Crystal; Space group; System; Theory; Atomic volume [Å3/atom]; experiment
BN; Fmm2; -; LDA; 9; BN (F-43m): volume 5.91 Å³/atom (diffraction)
C1 Sn1 Y2; P6_3/mmc; -1.2% uniaxial strain parallel to [11-20]; PBEsol; 22; -
Hg4 S3 Te3 Zn2; P3m1; -; PBEsol; 28; -
KAgCl3; C2/c; -; r2SCAN; 28; -
ordered W0.75Mo0.25S2; Imm2; under 8 GPa; rev-vdW-DF2; 16; -
Mo1 Re1 S6 Ti1; P3m1; under 4 GPa; r2SCAN+rVV10; 17; -
Au2GeO3; Imm2; -; HSE06; 16; -
Al2 As7 B3 Ga2; R3m; under 10 GPa; MACE-MPA-0 (machine-learned potential); 17; -